DFT results

potassium bismuth double tungstate (I-4) by DFT-r2SCAN => computed band gap 3.55 eV
Cs<sub>3</sub>Au<sub>3</sub>P<sub>2</sub> (R-3m) by DFT-HSE06 => computed band gap 1.77 eV
K<sub>5</sub>H<sub>4</sub>F (Immm) by DFT-r2SCAN => formation energy -0.81 eV per atom
CdSnSiO<sub>5</sub> (C2/c), uniaxial strain ∥ [001]: -0.8% by DFT-r2SCAN => energy relative to the unstrained cell 0.456 meV/atom, uniaxial stress, positive in tension -1.496 GPa
MgCd<sub>2</sub>S<sub>2</sub>Te (P3m1) by DFT-HSE06 => computed band gap 1.01 eV
MoTlOCl<sub>4</sub> (C2), biaxially strained by -0.75% in the (100) plane by r2SCAN+rVV10 => largest spin moment on one atom 0.467 μB, energy relative to the unstrained cell 0.423 meV/atom, mean in-plane stress, positive in tension -0.386 GPa
ScAuZn<sub>2</sub> (Fm-3m) by PET-OMAD-S (machine-learned potential) => formation energy -0.50 eV per atom
Ga<sub>4</sub>SbAsBi<sub>2</sub> (I-4) by DFT-r2SCAN => volume 28.7 Å³ per atom
Zn<sub>2</sub>SSe (Pmn2<sub>1</sub>) by DFT-r2SCAN => volume 21.1 Å³ per atom
FeBiTe (P2<sub>1</sub>/c) by PBE0 => bulk modulus 93 GPa
Hf<sub>2</sub>IrAl<sub>3</sub> (R-3m) by DFT-PBEsol => elastic constant C33 313.9 GPa, elastic constant C44 106.0 GPa, Drude plasma energy (mean over directions) 3.939 eV, Drude plasma energy (in the basal plane) 3.722 eV, Drude plasma energy (along c) 4.340 eV, resistivity times mean free path, ρλ (mean over directions) 14.41 10⁻¹⁶ Ω m²
Mg<sub>2</sub>Si<sub>2</sub>PSb<sub>3</sub> (C2) by DFT-HSE06 => hole mass (harmonic mean over directions) 0.235 m_e
FePtNi<sub>10</sub> (C2/m) by DFT-PBEsol => energy of mixing from FeNi5 and PtNi5 in the Cmmm structure 7.764 meV/atom, Poisson's ratio (Hill average) 0.303, longitudinal speed of sound in a polycrystal 5.914 km/s, transverse speed of sound in a polycrystal 3.145 km/s, elastic Debye temperature 471.6 K
Sn<sub>2</sub>Ge<sub>3</sub> (R-3m) by GFN1-xTB (tight binding) => volume 27.9 Å³ per atom
In3BN3P (P3m1), +2% biaxial strain in the (11-20) plane by MACE-MPA-0 (machine-learned potential) => volume 15.8 Å³ per atom
calcium trisulfide (Aea2), biaxially strained by -1.5% in the (001) plane by DFT-r2SCAN => volume 22.1 Å³ per atom
A15 V<sub>3</sub>Ge by SevenNet-0 (machine-learned potential) => volume 13.5 Å³ per atom; vs lab value: volume = 13.69 Å³/atom (diffraction)
BaCuPF (P4/nmm), lattice fixed to that of BaMnPF by DFT-r2SCAN => mean distance to the nearest neighbour 2.552 Å, mean distance from the Cu site to its 4 nearest neighbours 2.410 Å
HgMg<sub>3</sub>S<sub>2</sub>Te<sub>2</sub> (R3m) by DFT-HSE06 => computed band gap 1.04 eV
VRhSb (F-43m), at 2.5 GPa by DFT (LDA) => volume 17.4 Å³ per atom
TaO (R-3m) by WC => computed band gap 0.00 eV
NaHTe (P2<sub>1</sub>/m) by DFT-HSE06 => computed band gap 2.95 eV
TiNiGe (Pnma), +1.5% biaxial strain in the (001) plane by DFT-r2SCAN => volume 14.0 Å³ per atom
cubic perovskite cesium cadmium trichloride, biaxially strained by +3% in the (001) plane by BLYP => lowest optical phonon at the zone centre (negative if imaginary) -26.38 cm⁻¹
InGaAlAs<sub>3</sub> (C222<sub>1</sub>) by DFT-HSE06 => electron effective mass 0.07 electron masses
InGa<sub>2</sub>N<sub>3</sub> (Imm2), (100) in-plane biaxial strain of +2%, no out-of-plane cell relaxation by DD-PBE0 => computed smallest direct gap 1.163 eV
CuLa<sub>2</sub>N<sub>2</sub> (I4/mmm) by r2SCAN+D3(BJ) => density of states within about 0.2 eV of the Fermi level 0.318 states/eV per atom
YMoN<sub>3</sub> (Ama2) by DFT-PBEsol (remark: doubtful) => electron effective mass 0.65 electron masses
SrMgBeN<sub>2</sub> (I4mm) by DFT-HSE06 => computed smallest direct gap 1.286 eV, hole mass (harmonic mean over directions) 0.698 m_e
InAl<sub>3</sub>PSb<sub>3</sub> (R3m), uniaxial strain ∥ [11-20]: -3% by optPBE-vdW (remark: without LO-TO splitting) => highest zone-center phonon 405 cm⁻¹
CsRbSn<sub>2</sub>O<sub>3</sub> (R-3m) by DFT-PBEsol => lowest optical phonon at the zone centre (negative if imaginary) 43.76 cm⁻¹
LaAuAs (P6<sub>3</sub>/mmc) by DFT-r2SCAN => formation energy -1.11 eV per atom